We ran DFT-PBE on rhombohedral BrO3Rb in R3m, no. 160 (remark: without LO-TO splitting) and found that its highest phonon wavenumber at q = 0 (without LO–TO splitting) is 759 cm^-1. We ran DFT-PBEsol on tetragonal InN2Sc in P4/mmm, no. 123 (remark: without LO-TO splitting) and found that its highest phonon wavenumber at q = 0 (without LO–TO splitting) is 510 cm^-1. When orthorhombic CuFH3Mg in Amm2, no. 38 is calculated with DFT-PBEsol (remark: without LO-TO splitting), the highest phonon wavenumber at q = 0 (without LO–TO splitting) is 1430 cm^-1. When trigonal INZn2 in P3m1, no. 156 is calculated with PBE+D3(BJ) (remark: without LO-TO splitting), the highest phonon wavenumber at q = 0 (without LO–TO splitting) is 582 cm^-1. We ran DFT-PBEsol on monoclinic Ge3O8Sn in P2, no. 3 (uniaxial strain ε = -2% along [001]) (remark: without LO-TO splitting) and found that its highest phonon wavenumber at q = 0 (without LO–TO splitting) is 774 cm^-1. We ran DFT-PBE on trigonal Cl6Cs2HfW in P-3m1, no. 164 (remark: without LO-TO splitting) and found that its highest phonon wavenumber at q = 0 (without LO–TO splitting) is 262 cm^-1. We ran DFT-PBE on cubic SrTiO3 in Pm-3m (+1.6% biaxial strain in the (001) plane) (remark: without LO-TO splitting) and found that its highest phonon wavenumber at q = 0 (without LO–TO splitting) is 508 cm^-1. In experiments on unstrained SrTiO3 (cubic perovskite, Pm-3m), the highest zone-centre phonon is 546 cm⁻¹ (earlier experimental reports). When CsCl-type YZn is calculated with DFT-PBEsol (remark: without LO-TO splitting), the highest phonon wavenumber at q = 0 (without LO–TO splitting) is 145 cm^-1. When c-Si is calculated with vdW-DF2 (remark: without LO-TO splitting), the highest phonon wavenumber at q = 0 (without LO–TO splitting) is 490 cm^-1. Experiment gives Si (Fd-3m) a highest zone-centre phonon of 520.2 cm⁻¹ (diamond, single crystal, 298 K, Raman scattering). When tetragonal BaO3Ti (biaxial ε∥ = +1.5%, (001) plane) is calculated with rigid-ion Morse (force field) (remark: doubtful; without LO-TO splitting), the highest phonon wavenumber at q = 0 (without LO–TO splitting) is 644 cm^-1. In experiments on unstrained BaO3Ti (P4mm), the highest zone-centre phonon is 515 cm⁻¹ (single crystal, Raman). We ran DFT-PBE on hcp Au (sheared by +3.6% between the [1-100] and [0001] axes) (remark: without LO-TO splitting) and found that its highest phonon wavenumber at q = 0 (without LO–TO splitting) is 131 cm^-1. We ran DFT-r2SCAN on hexagonal close-packed Al (biaxial ε∥ = +1%, (0001) plane) (remark: without LO-TO splitting) and found that its highest phonon wavenumber at q = 0 (without LO–TO splitting) is 336 cm^-1. When cubic Ac2SnZn in Fm-3m, no. 225 (biaxial ε∥ = -1%, (001) plane) is calculated with DFT-PBEsol (remark: without LO-TO splitting), the highest phonon wavenumber at q = 0 (without LO–TO splitting) is 118 cm^-1. When tetragonal In3PSb2 in I4/mmm, no. 139 is calculated with SevenNet-0 (machine-learned potential) (remark: without LO-TO splitting), the highest phonon wavenumber at q = 0 (without LO–TO splitting) is 234 cm^-1. When In2GaP2Bi in P3m1 is calculated with PET-MAD-S 1.6 (machine-learned potential) (remark: without LO-TO splitting), the highest phonon wavenumber at q = 0 (without LO–TO splitting) is 337 cm^-1. When orthorhombic Al2Ba3Pb2 in Immm, no. 71 is calculated with vdW-DF-C09 (remark: without LO-TO splitting), the highest phonon wavenumber at q = 0 (without LO–TO splitting) is 373 cm^-1. When Cd2SeTe in P3m1 (-1% biaxial strain in the (11-20) plane) is calculated with PET-MAD-S 1.6 (machine-learned potential) (remark: without LO-TO splitting), the highest phonon wavenumber at q = 0 (without LO–TO splitting) is 172 cm^-1. When orthorhombic MoSi2Ti in Pmc21, no. 26 is calculated with PET-MAD-S 1.6 (machine-learned potential) (remark: without LO-TO splitting), the highest phonon wavenumber at q = 0 (without LO–TO splitting) is 463 cm^-1. When L12 Al3Lu (biaxial ε∥ = +1%, (001) plane) is calculated with PET-OMAD-S (machine-learned potential) (remark: without LO-TO splitting), the highest phonon wavenumber at q = 0 (without LO–TO splitting) is 245 cm^-1. We ran MACE-MPA-0 (machine-learned potential) on α-GaLiO2 (remark: without LO-TO splitting) and found that its highest phonon wavenumber at q = 0 (without LO–TO splitting) is 555 cm^-1. When monoclinic Bi2NbO10Ta in Pm, no. 6 is calculated with PET-MAD-S 1.6 (machine-learned potential) (remark: without LO-TO splitting), the highest phonon wavenumber at q = 0 (without LO–TO splitting) is 866 cm^-1. We ran DFT-PBE on cubic Cl6K2Sn in Fm-3m, no. 225 (under biaxial strain of +2.25% in the (001) plane, other dimensions fixed) (remark: without LO-TO splitting) and found that its highest phonon wavenumber at q = 0 (without LO–TO splitting) is 290 cm^-1. As measured, unstrained Cl6K2Sn (Fm-3m) has a highest zone-centre phonon of 322 cm⁻¹ (powder, Raman spectroscopy). We ran MACE-MPA-0 (machine-learned potential) on trigonal GeO8PbSi2 in P3, no. 143 (remark: without LO-TO splitting) and found that its highest phonon wavenumber at q = 0 (without LO–TO splitting) is 1089 cm^-1. When tetragonal CuInPb2 in P4/mmm, no. 123 is calculated with DFT-PBEsol (remark: without LO-TO splitting), the highest phonon wavenumber at q = 0 (without LO–TO splitting) is 121 cm^-1.